Computed values

compound, symmetry, theory, result, measured
trigonal Li2MnO2, P-3m1, r²SCAN+rVV10, volume per atom 9.0 Å³ per atom, volume = 9.38 Å³/atom (diffraction)
Heusler Co2MnSi, Fm-3m, r2SCAN meta-GGA, bulk elastic modulus 238 GPa, -
rhombohedral TiTaN2, R-3m, r2SCAN meta-GGA, volume per atom 10.1 Å³ per atom, -
rhombohedral Mg2(BH4)F3, R-3, r²SCAN+rVV10, magnetic moment 0.00 Bohr magnetons per atom, -
tetragonal MoPt2Al7, P4mm, r2SCAN meta-GGA, volume per atom 16.3 Å³ per atom, -
rhombohedral ScTaC2, R-3m, DFT (PBE), formation energy per atom -0.69 eV per atom, -
tetragonal MnPCl8, P42/n, DFT (PBE), computed Eg (direct) 0.99 eV, -
monoclinic La3DyFe4O12, Pm, r²SCAN+U, formation energy per atom -2.85 eV per atom, -